{"formula": "tetragonal strontium nickel molybdate", "case": "uniaxially strained by +1% along [100]", "xc": "DFT (r2SCAN)", "volume [A^3/atom]": 12.2, "experimental value": "unstrained Sr2NiMoO6 (I4/m): volume = 12.16 Å³/atom (diffraction)"}
{"formula": "yttrium orthoniobate", "sg": "P-4m2", "case": "at 15 GPa", "xc": "SCAN", "volume [A^3/atom]": 10.8, "experimental value": "YNbO4 (C2/c) at ambient pressure: volume = 12.22 Å³/atom (diffraction)"}
{"formula": "WTiO4", "sg": "Cmmm", "case": "-0.5% uniaxial strain along [001]", "xc": "DFT (PBEsol)", "volume [A^3/atom]": 10.7}
{"formula": "SC16 gallium(III) arsenide", "xc": "GFN1-xTB (tight binding)", "volume [A^3/atom]": 22.1, "experimental value": "GaAs (F-43m): volume = 22.59 Å³/atom (diffraction)"}
{"formula": "matlockite-type BaFCl", "sg": "P4/nmm", "xc": "PET-OMAD-S (machine-learned potential)", "volume [A^3/atom]": 22.7, "experimental value": "volume = 23.25 Å³/atom (diffraction)"}
{"formula": "BaSrZrTiO6", "sg": "Pmmm", "xc": "rigid-ion Morse (force field)", "volume [A^3/atom]": 13.5}
{"formula": "TiMo", "sg": "Pm-3m", "xc": "LAK", "volume [A^3/atom]": 16.5}
{"formula": "NbMoN2", "sg": "P-6m2", "case": "at 10 GPa", "xc": "DFT (r2SCAN)", "volume [A^3/atom]": 10.1}
{"formula": "In2Ga2P3As", "sg": "R3m", "case": "ε_biax = -3% in the (0001) plane", "xc": "PET-OMat-S+D3(BJ) (machine-learned potential)", "volume [A^3/atom]": 22.5}
{"formula": "Ti2SiO6", "sg": "C2", "case": "uniaxially strained by -1% along [001]", "xc": "MACE-MPA-0 (machine-learned potential)", "volume [A^3/atom]": 17.1}
{"formula": "cubic lead hafnium oxide", "case": "Pmmm prior to relaxation", "xc": "rSCAN", "volume [A^3/atom]": 13.9, "experimental value": "PbHfO3 (Pbam): volume = 14.12 Å³/atom (diffraction)"}
{"formula": "In2GaAlN4", "sg": "I-4", "xc": "PBE+D3(BJ)", "volume [A^3/atom]": 13.2}